Calculated properties

PBE gives SnInAu2Sb2 (R3m, no. 160) (ε_[0001] = +0.75%, uniaxial) a lattice constant a of 4.893 Å, a lattice constant c of 22.83 Å, a density of 9.169 g/cm³, a mean distance to the nearest neighbour of 2.897 Å, a shortest distance from Sn to its first shell of neighbours of 2.871 Å and a longest distance from Sn to its first shell of neighbours of 3.434 Å.
PBE+D3(BJ) gives CdI2-type PtO2 (biaxially strained by +3.6% in the (0001) plane) a lattice constant a of 3.260 Å, a lattice constant c of 3.970 Å, a density of 10.32 g/cm³, a mean distance to the nearest neighbour of 2.073 Å, a shortest distance from O to its first shell of neighbours of 2.073 Å and a longest distance from O to its first shell of neighbours of 2.073 Å. As measured, unstrained PtO2 (P-3m1) has a density of 10.2 g/cm³. As measured, unstrained PtO2 (hexagonal, P-3m1) has a = 3.08, c = 4.19 Å.
LDA gives In2Ag2AsF (P4mm, no. 99) (at a pressure of 10 GPa) a lattice constant a of 3.955 Å, a lattice constant c of 6.497 Å, a density of 8.814 g/cm³, a mean distance to the nearest neighbour of 2.443 Å and a mean distance from the As site to its first shell of neighbours of 2.411 Å.
PBE predicts that Al4InP3As2 (R3m, no. 160) (biaxially strained by +1.6% in the (0001) plane) has a lattice constant a of 4.084 Å, a lattice constant c of 48.85 Å, a density of 3.287 g/cm³, a mean distance to the nearest neighbour of 2.427 Å, a shortest distance from As to its first shell of neighbours of 2.480 Å and a longest distance from As to its first shell of neighbours of 2.665 Å.
PBE+D3(BJ) predicts that SnHfSSe3 (P3m1, no. 156) (at a pressure of 3 GPa) has a lattice constant a of 3.685 Å, a lattice constant c of 11.47 Å, a density of 6.967 g/cm³, a mean distance to the nearest neighbour of 2.632 Å, a shortest distance from Se to its first shell of neighbours of 2.650 Å and a longest distance from Se to its first shell of neighbours of 2.673 Å.
PBEsol predicts that NiPtSi2 (Pmn2_1, no. 31) (ε_[100] = -1%, uniaxial) has a lattice constant a of 3.462 Å, a lattice constant b of 5.364 Å, a lattice constant c of 5.780 Å, a density of 9.591 g/cm³, a mean distance to the nearest neighbour of 2.343 Å and a shortest distance from Ni to its first shell of neighbours of 2.344 Å.
PBEsol predicts that GeSiO4 (Cmmm, no. 65) (biaxially strained by +1.5% in the (001) plane) has a lattice constant a of 6.153 Å, a lattice constant b of 6.221 Å, a lattice constant c of 2.762 Å, a density of 5.173 g/cm³, a mean distance to the nearest neighbour of 1.819 Å and a shortest distance from Ge to its first shell of neighbours of 1.858 Å.
PBE gives Cd2SeTe (R3m, no. 160) a lattice constant a of 4.533 Å, a lattice constant c of 22.20 Å, a density of 5.440 g/cm³, a mean distance to the nearest neighbour of 2.730 Å and a shortest distance from Cd to another atom of 2.679 Å.
r²SCAN gives Hf5ZrN6 (P2/m) (+1% biaxial strain in the (001) plane) a lattice constant a of 5.599 Å, a lattice constant b of 3.228 Å, a lattice constant c of 7.779 Å, a density of 12.61 g/cm³, a mean distance to the nearest neighbour of 2.252 Å and a shortest distance from Zr to its first shell of neighbours of 2.315 Å.
r²SCAN predicts that KSbO3 (R-3, no. 148) has a lattice constant a of 5.396 Å, a lattice constant c of 18.31 Å, a density of 4.506 g/cm³ and a mean distance to the nearest neighbour of 2.118 Å. When it is measured, a = 5.361, c = 18.211 Å (diffraction).
PBEsol predicts that GaEuO3 (C2/m, no. 12) (ε_[100] = +1.6%, uniaxial) has a lattice constant a of 13.11 Å, a lattice constant b of 3.636 Å, a lattice constant c of 5.799 Å, a density of 6.489 g/cm³, a mean distance to the nearest neighbour of 1.978 Å and a shortest distance from Eu to its first shell of neighbours of 2.324 Å.
PBE predicts that Ba2InVO6 (P4/mmm) has a lattice constant a of 4.127 Å, a lattice constant c of 8.306 Å, a density of 6.296 g/cm³ and a mean distance to the nearest neighbour of 2.158 Å.
PBE+U predicts that Mn3La2Na2O10 (I4/mmm, no. 139) has a lattice constant a of 3.814 Å and a lattice constant c of 28.11 Å.
r²SCAN predicts that FeRuBi2O6 (R3, no. 146) has a lattice constant a of 5.627 Å, a lattice constant c of 13.71 Å, a density of 8.889 g/cm³ and a mean distance to the nearest neighbour of 2.079 Å.
PBE predicts that Nb4TaN5 (R-3m, no. 166) has a lattice constant a of 3.127 Å, a lattice constant c of 38.25 Å, a density of 9.576 g/cm³ and a mean distance to the nearest neighbour of 2.201 Å.
PBE predicts that WGeSi (Pm, no. 6) (biaxially strained by -2% in the (001) plane) has a lattice constant a of 4.564 Å, a lattice constant b of 4.558 Å, a lattice constant c of 8.130 Å, a density of 11.17 g/cm³, a mean distance to the nearest neighbour of 2.612 Å and a shortest distance from Ge to its first shell of neighbours of 2.611 Å.
LDA predicts that Ge3Si (P3m1) has a lattice constant a of 3.929 Å, a lattice constant c of 12.90 Å, a density of 4.736 g/cm³ and a mean distance to the nearest neighbour of 2.403 Å.
PBE predicts that In2Al2P3As (R3m) has a lattice constant a of 4.092 Å, a lattice constant c of 40.07 Å, a density of 3.871 g/cm³, a mean distance to the nearest neighbour of 2.440 Å, a shortest distance from As to its first shell of neighbours of 2.494 Å and a longest distance from As to its first shell of neighbours of 2.666 Å.
PBEsol gives Pd2TeSe3 (P2_1, no. 4) a lattice constant a of 6.257 Å, a lattice constant b of 6.249 Å, a lattice constant c of 6.267 Å, a density of 7.825 g/cm³, a mean distance to the nearest neighbour of 2.562 Å and a β of the conventional cell of 90.95 °.
PBEsol predicts that NaHZnSiO4 (P2_12_12_1, no. 19) (biaxially strained by +0.75% in the (100) plane) has a lattice constant a of 5.138 Å, a lattice constant b of 7.716 Å, a lattice constant c of 9.405 Å, a density of 3.232 g/cm³, a mean distance to the nearest neighbour of 1.606 Å and a shortest distance from Na to its first shell of neighbours of 2.441 Å.
PBE gives HgCdSSe (P3m1, no. 156) a lattice constant a of 4.318 Å, a lattice constant c of 7.043 Å, a density of 6.190 g/cm³ and a mean distance to the nearest neighbour of 2.610 Å.
PBE predicts that Ni3PtSi4 (R3, no. 146) has a lattice constant a of 6.560 Å, a lattice constant c of 8.000 Å, a density of 8.077 g/cm³, a mean distance to the nearest neighbour of 2.385 Å, a shortest distance from Pt to its first shell of neighbours of 2.499 Å and a longest distance from Pt to its first shell of neighbours of 2.875 Å.
PBE+D3(BJ) predicts that NbW3S8 (Pmm2) (-1% biaxial strain in the (010) plane) has a lattice constant a of 3.157 Å, a lattice constant b of 12.01 Å, a lattice constant c of 5.477 Å, a density of 7.202 g/cm³, a mean distance to the nearest neighbour of 2.407 Å and a shortest distance from S to its first shell of neighbours of 2.400 Å.
PBE+D3(BJ) predicts that Ga3InS4 (P3m1, no. 156) has a lattice constant a of 3.652 Å, a lattice constant c of 15.62 Å, a density of 4.163 g/cm³ and a mean distance to the nearest neighbour of 2.391 Å.